At the DFT-PBEsol level, Mn2Co3Ni3 in Pmm2 (+6.75% shear strain between [100] and [001]) shows a calculated band gap of 0.00 eV. According to DFT-PBEsol, Ga3As2Sb in Imm2 (-2% biaxial strain in the (100) plane) has a total energy per atom referenced to zero strain of 8.717 meV atom⁻¹ and an average in-plane normal stress (+ tensile, − compressive) of -2.811 GPa. According to DFT-PBE, Si2N2O in Cmc21 has an a of 8.966 angstrom, a b lattice parameter of 5.548 angstrom, a cell parameter along the c axis of 4.896 angstrom, a volumetric mass density of 2.733 g/cm3, an average nearest-neighbor distance of 1.677 angstrom and a minimum distance from N to its nearest neighbors of 1.733 angstrom. When Si2N2O (Cmc21) is measured, a = 8.872, b = 5.492, c = 4.849 Å (diffraction, on the paper's own axes) and the density is 2.84 g/cm³ (sinoite). At the GFN1-xTB (tight binding) level, CSi3 in R3m (remark: doubtful: it relaxed to a cell whose proportions differ from the given one's by over 8%) shows an atomic volume of 16.3 Å³/atom. According to DFT-PBEsol, a two-dimensional crystal of ordered SnGePI0.5Br0.5 (+0.75% biaxial strain in its plane) has an average nearest-neighbor distance of 2.601 angstrom, a distance between the outermost atomic planes of 9.064 angstrom, a minimum distance from P to its nearest neighbors of 2.388 angstrom and a longest P–neighbour distance in the first coordination sphere of 2.695 angstrom. At the DFT-PBEsol level, In3Al3Sb3PAs2 in Cm shows an a of 15.99 angstrom, a b lattice parameter of 4.259 angstrom, a cell parameter along the c axis of 10.21 angstrom, a volumetric mass density of 4.827 g/cm3, an average nearest-neighbor distance of 2.565 angstrom and a conventional unit cell angle β of 106.0 degrees. According to CHGNet 0.3.0 (machine-learned potential), Si2C3 in I-4m2 (-2.4% uniaxial strain along [001]) has a total energy per atom referenced to zero strain of 3.134 meV atom⁻¹ and a tension-positive uniaxial stress of -4.454 GPa. According to SevenNet-l3i5 (machine-learned potential), PtRu3SiGe3 in Pm has a bulk modulus of 175 GPa. At the DFT-PBE level, CsCl-type PtMn (remark: not the ground state) shows a mean density of states in a window of roughly ±0.2 eV centred on E_F of 0.549 states/eV per atom, a ⟨v_F⟩ of 6.267 10⁵ m/s, an electron spin polarization in an energy window around E_F of -37.56 % and a largest atomic spin magnetic moment of 3.912 μB. Measurements on PtMn (tetragonal, P4/mmm) find an ordered moment of 4.3 μB (for Mn, 290 K). At the MACE-MPA-0 (machine-learned potential) level, Ti3MoN2 in Imm2 (-2% biaxial strain in the (100) plane) shows a total energy per atom referenced to zero strain of 9.675 meV atom⁻¹ and an average in-plane normal stress (+ tensile, − compressive) of -6.443 GPa. According to SCAN, wurtzite zinc telluride in P63mc (at 6 GPa) has an atomic volume of 25.6 Å³/atom. As measured, ZnTe (P63mc) at ambient pressure has a volume of 27.59 Å³/atom (diffraction). At the DFT (LDA) level, B4 zinc(II) oxide (+2% uniaxial strain along [1-100], other dimensions held) shows an electron effective mass of 0.14 m_e. As measured, unstrained ZnO (P63mc) has an electron mass of 0.28 m_e (density-of-states). According to DFT-PBEsol, L11 CuPt in R-3m (on the lattice of NiPt) has an average nearest-neighbor distance of 2.602 angstrom and a mean distance d_avg of the 12 nearest atoms from the Cu site of 2.640 angstrom. According to DFT-PBE, B2 ruthenium aluminide in Pm-3m (-1.2% biaxial strain in the (001) plane) (remark: without LO-TO splitting) has a top zone-centre optical mode of 322 1/cm. According to SCAN, B2 ScRu in Pm-3m has a mean density of states in a window of roughly ±0.2 eV centred on E_F of 0.775 states/eV per atom and a ⟨v_F⟩ of 6.044 10⁵ m/s. At the DFT (LDA) level, ordered RbIn0.5Ga0.5Se2 in I-42m (remark: without LO-TO splitting) shows a top zone-centre optical mode of 254 1/cm. According to rSCAN, Tl3AsS3 in R3m (+1% biaxial strain in the (11-20) plane) has a calculated lowest direct band-gap energy E_dir of 1.049 eV. According to PET-OMat-S (machine-learned potential), InBi (indium bismuthide) in P4/nmm has a bulk modulus of 39 GPa. According to DFT-PBEsol, CoPt2Ni in Pmmm has an a of 2.666 angstrom, a b lattice parameter of 3.620 angstrom, a cell parameter along the c axis of 5.336 angstrom, a volumetric mass density of 16.38 g/cm3, an average nearest-neighbor distance of 2.613 angstrom and a minimum distance from Ni to its nearest neighbors of 2.615 angstrom. At the PBE0 level, SiO2 (silicon dioxide) in C2 (-3% uniaxial strain along [010]) shows a calculated band gap of 8.32 eV. As measured, unstrained SiO2 (phase not stated) has a band gap of 8.6 eV (bulk). At the DFT (r2SCAN) level, FeCoSi4 in R-3m (at 5 GPa) shows a mean density of states in a window of roughly ±0.2 eV centred on E_F of 0.541 states/eV per atom. According to DFT-PBE, Ga2SeS in Pmn21 has an enthalpy of formation of -0.55 eV/atom. According to DFT (LDA), GeSb2S2Te2 in R3m (remark: doubtful: the gap is so narrow that the bands may be crossed or inverted) has a calculated lowest direct band-gap energy E_dir of 0.254 eV. According to DFT-PBEsol, BiMnO3 (bismuth manganite) in P4mm (at 6 GPa) has a net spin moment of 0.72 μB/atom. In experiments on BiMnO3 (phase not stated) at ambient pressure, the saturation moment per atom is 0.72 μB (polycrystal, bulk).